## hcp zinc, 10 GPa
r2SCAN results
mean atomic volume: 13.2 Å³/atom
experimental value: Zn (P63/mmc) at ambient pressure: volume 15.21 Å³/atom (diffraction)

## tetrataenite (FeNi)
PBE results
density of states within about 0.2 eV of the Fermi energy: 0.632 states/eV per atom
Fermi-surface average of vF: 4.527 10⁵ m/s
spin polarisation in the vicinity of the Fermi level: -46.93 %
maximum atom-resolved spin moment: 2.652 μB
experimental value: Fe0.5Ni0.5 (alloy, Fm-3m): ordered moment 2.6 μB (for Fe, neutron diffraction and magnetometry)

## InScGa2O6 (R3), -2% isotropic strain within the (0001) plane
PBEsol results
εzz (z normal to the (0001) plane): 1.797 %

## Pd2Pt4Ge3 (Amm2)
PBE results
heat of formation: -0.41 eV/atom

## Al6Mg4O12S (I-43m), in the Cd4Al6O12S lattice
PBE results
electron band mass: 0.38 m₀

## Sn3Ge5 (Pm), -0.5% isotropic strain within the (001) plane
GFN1-xTB (tight binding) results
mean atomic volume: 26.8 Å³/atom

## W2Se3Te, two-dimensional crystal
PBE0@PBE results
remark: doubtful
electron affinity: 3.20 eV

## YGaAl2N4 (Cm)
PBEsol results
direction-averaged hole mass mh (harmonic mean): 1.732 m₀
shear modulus (VRH average): 56.93 GPa
E_VRH: 152.7 GPa
VRH Poisson's ratio: 0.342
isotropic aggregate VP: 7.260 km s⁻¹

## rock-salt yttrium nitride
PBEsol results
mean atomic volume: 14.2 Å³/atom
experimental value: volume 14.50 Å³/atom (diffraction)

## α-lithium aluminate, uniaxial strain ∥ [1-100]: +0.8%
CHGNet 0.3.0+D3(BJ) (machine-learned potential) results
ΔE vs. the undeformed cell: 0.506 meV atom⁻¹
uniaxial stress (+ tensile, − compressive): 2.475 GPa

## Ir4GeSi3 (R3)
PET-OMat-S (machine-learned potential) results
remark: without LO-TO splitting
top zone-centre optical mode: 328 cm-1

## InAl3N4 (Pm), +1.5% biaxial strain in the (001) plane
PBE results
direction-averaged hole mass mh (harmonic mean): 0.695 m₀
ΔE vs. the undeformed cell: 5.391 meV atom⁻¹
mean biaxial stress (tension positive): 4.905 GPa

## TaNbCSi (R3m), 10 GPa
r2SCAN results
mean atomic volume: 13.5 Å³/atom

## glaserite-type NaK3Se2O8, uniaxial strain ∥ [1-100]: +1.5%
HSE06@PBE results
theoretical electronic band gap: 5.95 eV

## PdAgCu2 (P4/mmm)
LDA results
density of states within about 0.2 eV of the Fermi energy: 0.288 states/eV per atom
Fermi-surface average of vF: 8.277 10⁵ m/s

## HfSnO4 (Cmmm), +3% shear strain between [010] and [001]
PBEsol results
remark: without LO-TO splitting
top zone-centre optical mode: 762 cm-1

## GaInSeTe (Cm), (100) biaxial strain, ε∥ = +1.5%, ε⊥ = 0
PBE+D3(BJ) results
ΔE vs. the undeformed cell: 2.909 meV atom⁻¹
mean biaxial stress (tension positive): 1.163 GPa

## rock-salt nickel oxide, 20 GPa
PBEsol results
remark: doubtful
density of states within about 0.2 eV of the Fermi energy: 0.853 states/eV per atom
Fermi-surface average of vF: 4.377 10⁵ m/s

## ScSn2TaO6 (Amm2)
PBEsol results
electron band mass: 0.36 m₀

## platinum silicide (PtSi) (P213)
WC results
density of states within about 0.2 eV of the Fermi energy: 0.222 states/eV per atom

## indium monotelluride (InTe) (I4/mcm), +2% isotropic strain within the (001) plane
PBEsol results
theoretical electronic band gap: 0.00 eV
experimental value: unstrained InTe (tetragonal TlSe-type, I4/mcm): band gap 0.4 eV (77 K, scanning tunnelling spectroscopy)

## Ge3Sn (P-3m1)
PBEsol results
heat of formation: 0.05 eV/atom

## pyrochlore Mn2Y2O7, (001) biaxial strain, ε∥ = +1.5%, ε⊥ = 0
SCAN results
maximum atom-resolved spin moment: 2.814 μB

## InAg3 (Cm)
PBEsol results
heat of formation: 0.00 eV/atom